* LiSiON [No. 31]: r2SCAN density 2.79 g/cm³, energy above competing phases 39 meV/atom, cohesive energy 5.47 eV/atom
* Ga12IrY4 [No. 229]: r2SCAN formation energy -0.65 eV per atom
* lead bromide iodide (PbIBr) [No. 62]: HSE06 calculated band gap 3.26 eV
* Cr2Cu2O7Cl2 [No. 5]: a learned potential height above the crystal of the lowest other structure that a search finds, as a learned potential alone relaxes both -11 meV per atom
* Mn2LiGe [No. 63]: PBE lead of the best altermagnetic order over the best other 77.8 meV per magnetic atom, mean altermagnetic splitting 0.250 eV, largest altermagnetic splitting 0.94 eV, spin polarisation of a current along its best direction 37 %
* PdRb2I3Br [No. 38]: r2SCAN+rVV10 calculated band gap 1.09 eV
* Ni6Co11Lu2 [No. 166]: r2SCAN volume 12.2 Å³ per atom
* Mn2Ba2RaO8 [No. 166]: r2SCAN net magnetic moment 0.00 μB per atom
* SrBa2BN3 [No. 123]: r2SCAN+rVV10 net magnetic moment 0.00 μB per atom
* Na2SrS2O8 [No. 166]: r2SCAN net magnetic moment 0.00 μB per atom
* Na2As2Se3S [P1]: r2SCAN volume 25.9 Å³ per atom
* CeFe4As12 [Im-3], no spin: r2SCAN calculated least direct gap 0.28 eV [experiment: CeFe4As12 (filled skutterudite, Im-3): band gap 0.01 eV (polycrystal, resistivity)]
* MoRhCl6 [No. 13]: r2SCAN+rVV10 volume 22.6 Å³ per atom
* RbNaGa2H4 [P21/m]: HSE06 calculated least direct gap 1.71 eV
* GaNi3Ti3Si2 [No. 189]: r2SCAN volume 13.2 Å³ per atom
* Nowotny–Juza lithium zinc arsenide: r2SCAN+rVV10 density 4.81 g/cm³, energy above competing phases -123 meV/atom, cohesive energy 2.73 eV/atom [experiment: density 4.58 g/cm³ (zincblende)]
* manganese tetraboride (MnB4) [No. 71]: r2SCAN largest atomic moment 0.75 μB, magnetisation 0.00 T, size of the spin polarisation at Fermi level 0.0 %, lead of parallel spins over the best other order -19 meV per magnetic atom
* LaHI2 [No. 194]: diffusion Monte Carlo on cohesion (with LDA's fixed nodes, against r2SCAN+rVV10) correction by diffusion Monte Carlo to the cohesive energy 0.02 eV per atom
* ytterbium phosphate (YbPO4) [No. 63]: r2SCAN volume 13.0 Å³ per atom [experiment: YbPO4 (I41/amd): volume 11.52 Å³/atom (diffraction)]
* NaMn2ScO6 [Pmmn]: r2SCAN density 4.69 g/cm³, cohesive energy 5.29 eV/atom
* BaCdAu2C6N6 [No. 1], gap: HSE06, wavelength: 589, thickness: 500: r2SCAN with independent particles and HSE06's gap, where absorption reaches 1 per μm (remark: by direct transitions alone, 1.16 eV above the indirect gap) photon energy at which absorption reaches 1 per μm 3.36 eV
* Ca2Rb3Br6F [No. 139]: r2SCAN+rVV10 formation energy -2.37 eV per atom
* Ac2NiVO6 [C2/m]: r2SCAN volume 12.3 Å³ per atom
* FeCdOCl3 [No. 63]: r2SCAN+U net magnetic moment 0.00 μB per atom